DFT results

crystal	space group	method	volume [Å3/atom]	experiment
Ta3W2C5	I4/mmm	PBE	11	-
CaFe2P2	I4/mmm	PBEsol	14	volume 14.84 Å³/atom (diffraction)